Simulation summary

PbZrO3 in #99 was studied in mBJ, where its theoretical energy gap equals 3.29 eV.
Within DFT-PBEsol, CuAu-ordered InGaSb2 in P-4m2 (-1% uniaxial strain along [110]) is found to have a strain energy Es of 0.388 meV/atom and a tension-positive uniaxial stress of -0.405 GPa.
Within DFT-PBE, Mo3CrCN3 in #6 is found to have a theoretical energy gap of 0.00 eV.
MgSn2ZnO4 in #99 was studied in HSE06@PBE, where its theoretical minimum vertical band gap equals 2.112 eV.
Within DFT (r2SCAN), B2 TiAl in #221 is found to have a formation energy per atom of -0.31 eV/atom. When TiAl (P4/mmm) is measured, the formation enthalpy is -75 kJ/mol.
ZnTe in F-43m (+1.6% biaxial strain in the (001) plane) was studied in DFT-PBEsol (remark: without LO-TO splitting), where its maximum zone-center phonon frequency (no LO-TO splitting) equals 177 cm⁻¹. Measurements on unstrained ZnTe (zinc blende, F-43m) find a highest zone-centre phonon of 177 cm⁻¹ (single crystal, 300 K, off-resonance Raman).
Within PET-OMat-S (machine-learned potential), B2 MnPd in Pm-3m (-2% uniaxial strain along [001]) is found to have a strain energy Es of -0.206 meV/atom and a tension-positive uniaxial stress of 0.072 GPa.
Within DFT-PBE, RuSi2 in Fm-3m is found to have a N(E) within ~0.2 eV of EF of 0.765 states/eV per atom and a mean magnitude of the group velocity on the Fermi surface of 5.575 10⁵ m/s.
Within DFT (r2SCAN), HfZrSe4 in #166 ((0001)-plane biaxial strain: +1%) is found to have a D(EF) of 0.159 states/eV per atom, a strain energy Es of 2.352 meV/atom and a half-trace of the in-plane stress tensor (compression negative) of 1.753 GPa.
Within DFT (LDA), GeBi2Sb2Te7 in #164 (uniaxially strained by +3% along [11-20]) (remark: doubtful: the gap is so narrow that the bands may be crossed or inverted) is found to have a theoretical energy gap of 0.09 eV.
Within DFT-PBEsol, TiWNa2S4 in #156 (P = 1 GPa) is found to have a net spin moment of 0.07 μ_B/atom.
Within DFT (r2SCAN), IrCu2Al3 in #42 (P = 1.5 GPa) is found to have a volume per atom of 13.6 Å^3/atom.
TiW2Se6 in #148 was studied in DFT (LDA), where its formation energy per atom equals -0.63 eV/atom.
Within DFT-PBEsol, VWGe2Si2 in #123 ((001)-plane biaxial strain: -1%) is found to have a volume per atom of 13.5 Å^3/atom.
Within DFT-PBE, PtNiGeSi in #6 is found to have a cell parameter a of 5.435 angstrom, a cell length b of 3.575 angstrom, a cell length c of 6.009 angstrom, a D_calc of 10.08 g/cm3, a mean nearest-neighbour (NN) spacing of 2.376 angstrom and a ∠(a, c) of the conventional cell of 90.24 °.
Co2Ir in #139 (P = 10 GPa) was studied in DFT-PBEsol, where its N(E) within ~0.4 eV of EF equals 1.317 states/eV per atom and its largest local spin magnetic moment μ_spin equals 1.389 Bohr magnetons.
Within GFN1-xTB (tight binding), CuAu-ordered Ga2PAs in #115 (remark: without LO-TO splitting) is found to have a maximum zone-center phonon frequency (no LO-TO splitting) of 295 cm⁻¹.
Cu7Ga in #10 was studied in AM05, where its D(EF) equals 0.303 states/eV per atom.
cubic BaTiO3 in #221 was studied in DFT-PBEsol, where its theoretical energy gap equals 1.80 eV. In the lab, it shows a band gap of 3.41 eV (thermal gap from high-temperature equilibrium conductivity (above 600 C), conductivity minimum vs PO2).
Hf4VC5 in #166 was studied in SevenNet-l3i5 (machine-learned potential) (remark: without LO-TO splitting), where its maximum zone-center phonon frequency (no LO-TO splitting) equals 697 cm⁻¹.
TaW2 in #69 ((001)-plane biaxial strain: -0.75%) was studied in DFT-PBE, where its cell parameter a equals 3.192 angstrom, its cell length b equals 4.539 angstrom, its cell length c equals 13.72 angstrom, its D_calc equals 18.33 g/cm3, its mean nearest-neighbour (NN) spacing equals 2.747 angstrom and its shortest bond length from Ta to its first coordination sphere equals 2.775 angstrom.
HfSi7C8 in #156 was studied in DFT-PBE, where its volume per atom equals 11.2 Å^3/atom.
ScInN2 in #166 (P = 2 GPa) was studied in DFT-PBE, where its theoretical energy gap equals 1.89 eV.
Within DFT-PBE, β-MoSi2 in P6222 (+3% biaxial strain in the (0001) plane, other dimensions held) (remark: doubtful: the gap is so narrow that the bands may be crossed or inverted) is found to have a theoretical minimum vertical band gap of 0.360 eV.